Simulation summary

monoclinic HfCaNa2Te4 (P2/m, no. 10), -2.4% (001) biaxial strain, out-of-plane dimension fixed by HSE06 hybrid DFT -> calculated direct band gap 0.674 eV, strain energy 9.473 meV/atom, average of the two in-plane principal stresses (tension taken as positive) -2.173 GPa
rhombohedral BSiPN4 (R3, no. 146), (10-10) biaxial strain, ε = +4.5% by HSE06 hybrid DFT -> calculated direct band gap 5.642 eV
hexagonal zinc oxide (P6_3mc, no. 186), (11-20) biaxial strain, ε = +0.5% by DFT-LDA -> calculated direct band gap 0.838 eV [lab value: unstrained ZnO (wurtzite, P63mc): band gap 3.38 eV]
hexagonal gallium phosphide, pressurized to 2 GPa by RS-DDH -> calculated direct band gap 2.160 eV [lab value: GaP (P63mc): band gap 2.19 eV (nanostructure, film, 10 K, photoluminescence excitation)]
cubic La2CaSe4 (Fd-3m, no. 227), at the lattice parameters of SrLa2Se4 by MN15 -> calculated direct band gap 4.305 eV
rhombohedral ordered Ge0.75Si0.25 (R3m, no. 160), (0001) biaxial strain, ε = +2% by HSE06 hybrid DFT -> calculated direct band gap 0.633 eV, strain energy 10.38 meV/atom, average of the two in-plane principal stresses (tension taken as positive) 3.733 GPa
RbZn2BO3Cl2 (R32), at 6 GPa by HSE06 hybrid DFT -> calculated direct band gap 5.669 eV
tetragonal ZnHgMg2Se4 (P-4m2, no. 115) by DD-RSH-CAM -> calculated direct band gap 2.539 eV
beta-boron oxide (Cmc2_1, no. 36) by HSE06 hybrid DFT -> calculated direct band gap 10.90 eV
trigonal Zn3CdMg2O6 (P3m1, no. 156), (10-10) biaxial strain, ε = -0.8% by r2SCAN meta-GGA -> calculated direct band gap 1.970 eV
RbLaSnBr6 (P312), +1% biaxial strain in the (11-20) plane by optB86b-vdW -> calculated direct band gap 3.078 eV
tetragonal ordered Hg0.2Zn0.8Te (I-4m2, no. 119) by DFT (PBEsol) -> calculated direct band gap 0.678 eV
In2Se2S (Cm) by RS-DDH -> calculated direct band gap 1.749 eV
rhombohedral MgCd3S3Te (R3m, no. 160) by LC-ωPBE -> calculated direct band gap 6.745 eV, G_VRH 18.92 GPa, VRH-averaged elastic modulus E 51.46 GPa, c11 91.85 GPa, c12 48.28 GPa, c13 43.59 GPa
magnesium metagermanate ilmenite, -0.5% uniaxial deformation along [0001] by ωB97X -> calculated direct band gap 11.18 eV [lab value: unstrained MgGeO3 (Pbca): optical gap 5.68 eV (polycrystal, 295 K, diffuse reflectance)]
trigonal GaSnCsCl6 (P312, no. 149) by N12-SX -> calculated direct band gap 4.071 eV
cubic calcium scandate (Fd-3m, no. 227) by HSE06 hybrid DFT -> calculated direct band gap 5.801 eV, hole effective mass (harmonic mean over directions) 1.520 m_0
Sr2ZnO3 (Imm2), on the lattice of Sr2CdO3 by r²SCANh -> calculated direct band gap 3.032 eV
fluorite calcium fluoride, -2.25% uniaxial deformation along [111] by GW (G₀W₀@r²SCAN) -> calculated direct band gap 11.18 eV [lab value: unstrained CaF2 (fluorite, Fm-3m): smallest direct gap 11.7 eV (single crystal, Γ15-Γ1 interband transition, above exciton peak, reflection spectra)]
rhombohedral Hg2Cd2STe3 (R3m, no. 160) by revPBE0+SOC -> calculated direct band gap 0.357 eV
chalcopyrite ZnGeAs2 (I-42d) by mBEEF -> calculated direct band gap 0.548 eV [lab value: band gap 1.15 eV (chalcopyrite, 300 K)]
trigonal Zn3SnSSe3 (P3m1, no. 156) by HSE06 hybrid DFT -> calculated direct band gap 1.617 eV
trigonal InHgTlCl6 (P312, no. 149) by HSE06 hybrid DFT -> calculated direct band gap 4.101 eV
TiSnS4 (P3m1), -1% biaxial strain in the (0001) plane by rVV10 -> calculated direct band gap 0.572 eV
orthorhombic barium molybdate (Cmcm, no. 63), at the lattice parameters of SrMoO4 by evGW@r²SCAN -> calculated direct band gap 6.946 eV [lab value: unstrained BaMoO4 (scheelite, I41/a): optical gap 4.3 eV (powder, solid-state synthesis at 900 C, crystallite size 154 nm, UV-Vis absorption)]
rhombohedral zirconium disulfide (R-3m, no. 166) by TPSS -> calculated direct band gap 1.674 eV
orthorhombic Zn2BeS3 (Imm2, no. 44) by HSE06 hybrid DFT -> calculated direct band gap 4.141 eV
CaCd2Sb2 (P-3m1), at 6 GPa by M06-HF -> calculated direct band gap 5.731 eV
RbNaPtF6 (P312) by DD-RSH-CAM -> calculated direct band gap 10.35 eV
triclinic Sn2PbZnP3Sb (P1, no. 1), (100) biaxial strain, ε = +0.5% by mBJ -> calculated direct band gap 1.068 eV
rhombohedral Al4InP4Sb (R3m, no. 160), +3% uniaxial deformation along [11-20] by GAM -> calculated direct band gap 0.545 eV
orthorhombic Sr4SiGeO8 (F222, no. 22), [100], [001] shear strain component = +2.25% by HSE06 hybrid DFT -> calculated direct band gap 5.482 eV, strain energy 0.780 meV/atom, τ_shear 0.711 GPa